Er3Co2Ga9 [Immm] was studied in r²SCAN, where its shear modulus equals 71 GPa and its Young's modulus equals 173 GPa. Ni on Ag's site in Ag2CdSiS4 [I-42m] was studied in r2SCAN, against HSE06's band edges, where its defect's donor level, below the conduction-band bottom equals 1.15 eV, its defect's deepest level, from the nearer band edge equals 0.95 eV, its peak of the defect's emission equals 0.89 eV and its defect's classical barrier to capture equals 0.77 eV. AlGeTe3 [P-31m] was studied in evGW0, where its calculated band gap equals 1.6 eV. β-CaB$_4$O$_7$ was studied in HSE, where its calculated least direct gap equals 8.93 eV. Within r2SCAN+rVV10, In$_2$AgSbTe$_2$ [I$\bar{4}$m2] is found to have a bulk modulus of 45 GPa. Mg$_3$BaO$_4$ [Pm$\bar{3}$m] was studied in HSE, where its calculated least direct gap equals 1.61 eV. Within RPBE, the (041) face of Rh$_5$Si$_3$ [Pbam] (remark: on (041), C next to Rh, O to Rh and Si) is found to have an energy of CO2's fragments side by side in RPBE of -0.15 eV. PdNbTi$_2$ [Fm$\bar{3}$m] was studied in r2SCAN, harmonic, where its lowest optical phonon at Γ (negative if imaginary) by r2SCAN equals 184 cm⁻¹, its highest phonon at Γ without the LO shift by r2SCAN equals 228 cm⁻¹, its lowest phonon among the waves that double the cell (negative if imaginary) by r2SCAN equals 106 cm⁻¹, its most imaginary phonon (negative, or 0 if there is none) by r2SCAN equals 0 cm⁻¹, its top of the phonon spectrum by r2SCAN equals 265 cm⁻¹ and its mean phonon frequency by r2SCAN equals 169 cm⁻¹. Within HSE, Ca3In2Ge3O12 [Ia-3d] is found to have a calculated least direct gap of 4.60 eV. Within the study of a defect (r2SCAN, against HSE06's band edges), interstitial Na in BaZn2O3 [Immm] is found to have a defect's formation energy in mid-gap, under the growth that favours it of 2.21 eV and an interstitial's formation energy in mid-gap, from its element of 1.54 eV. LiCaP [Pnma] was studied in r²SCAN, where its energy of formation equals -1.2 eV/atom. Within HSE, Mo$_4$Ba$_7$O$_{19}$ [C2/m] is found to have a calculated band gap of 3.5 eV. Within the study of adsorption in HSE06+D4 (starting from r2SCAN's structures), the (122) face of Mo$_3$Ti$_3$B$_4$ [Amm2] is found to have an adsorption energy of CO by HSE06+D4 of -3.01 eV. Within GGA-PBEsol, the (103) face of Al$_4$Nb$_2$Sc [I4/mmm] is found to have a work function of 3.9 eV. Within r2SCAN+rVV10, HgCd4Ga2Se8 [I-4m2] is found to have a volume of 27 Å³/atom. Within r²SCAN, Na2CdGe2Se6 [Cc] is found to have a volume of 28 Å³/atom. In the lab, it shows a volume of 27.11 Å³/atom (296 K, diffraction). In$_3$Ti$_2$ [P4/m] was studied in GGA-PBEsol, where its volume equals 19 Å³/atom. Within r2SCAN+rVV10, the (01$\bar{1}$2) face of Mg$_{15}$Ba$_2$Na$_2$ [R$\bar{3}$m] is found to have a surface energy of 0.7 J/m2. Ba15AgSn8Te24 [P1] was studied in HSEsol, where its energy of formation equals -1.3 eV/atom.